DFT results

With PBEsol, we obtain for Cs₂YAsSe (space group P-6m2, No. 187) (+2.4% uniaxial strain along [11-20]) a lowest zone-centre optic mode frequency (negative when imaginary) of -49.88 cm^-1.
With PBEsol, we obtain for Li₃P (space group Fm-3m, No. 225) a volume per atom of 13.1 A^3/atom. In experiments on Li3P (P63/mmc), the volume is 14.63 Å³/atom (167 K, diffraction).
With r2SCAN, we obtain for Ti₃Hf₂C₂N₃ (space group R3m, No. 160) a volume per atom of 10.7 A^3/atom.
With PBEsol, we obtain for PbGe₇ (space group P3m1, No. 156) (at 1 GPa) a lattice constant a of 4.076 Å, a c lattice constant of 13.59 Å, a density of 6.080 g/cm^3, an average distance from each atom to its closest neighbor of 2.482 Å, a distance from lead to the closest atom in its first coordination shell of 2.630 Å and a longest Pb–neighbour distance in the first coordination sphere of 2.697 Å.